{"formula": "Al2NP", "sg": "P-4m2", "case": "C replacing N, 1 of 8 replaced", "xc": "PBEsol", "D(E) averaged from about 0.4 eV below to about 0.4 eV above E_F [states/eV per atom]": 0.201}
{"formula": "Fe14AlSi", "sg": "P4/mmm", "xc": "PBEsol", "D(E) averaged from about 0.4 eV below to about 0.4 eV above E_F [states/eV per atom]": 1.001, "spin polarisation near the Fermi level [%]": 12.34, "largest atomic spin magnetic moment [μB]": 2.337}
{"formula": "AgAl9CuPt", "sg": "P4mm", "case": "Pb replacing Al (site 9 of 9), 1 of 36 replaced", "xc": "PBEsol", "D(E) averaged from about 0.4 eV below to about 0.4 eV above E_F [states/eV per atom]": 0.312}
{"formula": "HfInPd6", "sg": "P4/mmm", "xc": "HSE06", "D(E) averaged from about 0.4 eV below to about 0.4 eV above E_F [states/eV per atom]": 0.207}
{"formula": "TiCr2", "sg": "Fd-3m", "xc": "optB88-vdW+SOC", "D(E) averaged from about 0.4 eV below to about 0.4 eV above E_F [states/eV per atom]": 0.727}
{"formula": "CaNi4O8", "sg": "R-3m", "xc": "WC", "D(E) averaged from about 0.4 eV below to about 0.4 eV above E_F [states/eV per atom]": 0.591, "spin polarisation near the Fermi level [%]": 29.28, "largest atomic spin magnetic moment [μB]": 1.302}
{"formula": "ordered Hf0.375Zr0.5Ti0.125N", "sg": "Cm", "case": "neutral Hf vacancy (site 3 of 3), periodic cell with 48 atoms", "xc": "r2SCAN+SOC", "D(E) averaged from about 0.4 eV below to about 0.4 eV above E_F [states/eV per atom]": 0.293}
{"formula": "Co6MgP4", "sg": "P-6m2", "case": "Cl replacing P (9-fold site), 1 of 12 replaced", "xc": "PBEsol", "D(E) averaged from about 0.4 eV below to about 0.4 eV above E_F [states/eV per atom]": 0.625}
{"formula": "BiIn9Sn2", "sg": "P4/mmm", "xc": "HSE06", "D(E) averaged from about 0.4 eV below to about 0.4 eV above E_F [states/eV per atom]": 0.454}
{"formula": "Cu2GeS3", "sg": "Imm2", "case": "In replacing Ge, 1 of 5 replaced", "xc": "HISS", "D(E) averaged from about 0.4 eV below to about 0.4 eV above E_F [states/eV per atom]": 0.156}
{"formula": "AuBa2Pd3Sn4", "sg": "P-4m2", "case": "neutral Sn vacancy (site 2 of 3), periodic cell with 30 atoms", "xc": "r2SCAN", "D(E) averaged from about 0.4 eV below to about 0.4 eV above E_F [states/eV per atom]": 0.538}
{"formula": "Fe8MnPt3", "sg": "Cmmm", "case": "neutral Pt vacancy (next to 10 Fe and 2 Mn), periodic cell with 24 atoms", "xc": "HSE12s", "remark": "not the ground state; doubtful: the run may have ended in a false, metastable or unconverged electronic or spin state", "D(E) averaged from about 0.4 eV below to about 0.4 eV above E_F [states/eV per atom]": 0.273, "spin polarisation near the Fermi level [%]": -30.80, "M_tot per cell [μB]": 61.72, "largest atomic spin magnetic moment [μB]": 4.179}
{"formula": "ordered Si0.5Ge0.125Sn0.375", "sg": "Pmm2", "xc": "PBEsol", "D(E) averaged from about 0.4 eV below to about 0.4 eV above E_F [states/eV per atom]": 0.096}
{"formula": "Au2PtSc4Zn", "sg": "R-3m", "xc": "LDA (VWN)", "D(E) averaged from about 0.4 eV below to about 0.4 eV above E_F [states/eV per atom]": 0.766}
{"formula": "ordered Hf1.75Ti0.25Ir", "sg": "Cm", "case": "dopants far apart", "xc": "LDA", "D(E) averaged from about 0.4 eV below to about 0.4 eV above E_F [states/eV per atom]": 0.736}
{"formula": "Ca2Pd3Si", "sg": "R-3m", "case": "Ge substituting for Si, 25% Ge", "xc": "HSE06", "D(E) averaged from about 0.4 eV below to about 0.4 eV above E_F [states/eV per atom]": 0.241}
{"formula": "Ga2LaSc", "sg": "P4/mmm", "case": "Hf replacing La, 1 of 8 replaced", "xc": "HSE06", "D(E) averaged from about 0.4 eV below to about 0.4 eV above E_F [states/eV per atom]": 0.447}
{"formula": "InMg8Pd2Pt4Zn", "sg": "P2/m", "xc": "HSE06", "D(E) averaged from about 0.4 eV below to about 0.4 eV above E_F [states/eV per atom]": 0.272}
{"formula": "AgCu2", "sg": "C2/m", "case": "Au replacing Ag (13-fold site), 1 of 12 replaced", "xc": "r2SCAN", "remark": "doubtful: it relaxed to a cell whose proportions differ from the given one's by over 8%", "D(E) averaged from about 0.4 eV below to about 0.4 eV above E_F [states/eV per atom]": 0.276}
{"formula": "ordered CaMg0.5Zn1.5", "sg": "R-3m", "case": "Ga replacing Zn, 1 of 12 replaced", "xc": "PBEsol", "D(E) averaged from about 0.4 eV below to about 0.4 eV above E_F [states/eV per atom]": 0.573}
{"formula": "Hf4Zr2C5", "sg": "R-3m", "case": "Sc substituting for Hf (site 1 of 2), 1 in 12", "xc": "r2SCAN+SOC", "D(E) averaged from about 0.4 eV below to about 0.4 eV above E_F [states/eV per atom]": 0.322}
{"formula": "Ir8Ni3", "sg": "C2/m", "xc": "PBEsol", "D(E) averaged from about 0.4 eV below to about 0.4 eV above E_F [states/eV per atom]": 1.183}
{"formula": "Ni2Se3", "sg": "R-3c", "case": "neutral Se self-interstitial, periodic cell with 30 atoms", "xc": "HSE06", "D(E) averaged from about 0.4 eV below to about 0.4 eV above E_F [states/eV per atom]": 0.467}
{"formula": "EuPt2", "sg": "Fd-3m", "xc": "WC", "D(E) averaged from about 0.4 eV below to about 0.4 eV above E_F [states/eV per atom]": 2.273, "spin polarisation near the Fermi level [%]": 74.87, "largest atomic spin magnetic moment [μB]": 6.638, "experiment": "ordered moment 7 μB (single crystal, for Eu, magnetization)"}